- NiIn2 (Fm-3m), +2% biaxial strain in the (001) plane: HSE06 density of electronic states g(E) within roughly 0.2 eV on either side of the Fermi level 0.358 states/eV per atom, average v$_{F}$ 12.17 10⁵ m/s, strain energy E$_{s}$ 9.365 meV per atom, mean biaxial stress (tension positive) 3.481 GPa
- Cs$_{2}$RbAlF$_{6}$ (Fm-3m, cubic): r2SCAN lowest ω$_{opt}$(Γ) (< 0 if imaginary) 63.37 cm^-1, mean electronic dielectric constant ε$_{∞}$ 2.180, long-wavelength index of refraction (isotropic average) 1.476, birefringence Δn (n$_{e}$ − n$_{o}$) 0.000
- yttrium oxyorthogermanate (Y$_{2}$GeO$_{5}$) (Cmc2$_{1}$, orthorhombic): LC-ωPBE calculated electronic band gap 9.27 eV
- Ag$_{2}$Cu$_{2}$TiSe$_{4}$ (I-42m, tetragonal): MACE-MPA-0 (machine-learned potential) lowest ω$_{opt}$(Γ) (< 0 if imaginary) 44.40 cm^-1
- 18R-zinc monosulfide: HSE06 calculated smallest direct gap 3.496 eV [observed: ZnS (F-43m): band gap = 3.7 eV (295 K, optical transmission)]
- scheelite lanthanum orthoniobate, biaxial ε$_{∥}$ = -0.8%, (001) plane: TM strain energy E$_{s}$ 1.625 meV per atom, mean biaxial stress (tension positive) -2.060 GPa
- Au$_{2}$SnS$_{3}$ (Cc, monoclinic): PBEsol+D3(BJ) reciprocal of the direction-averaged inverse hole effective mass 0.894 m0
- La$_{2}$YMoO$_{6}$ (P1, triclinic): HSE06 (remark: not the ground state) atomic volume 15.5 A^3/atom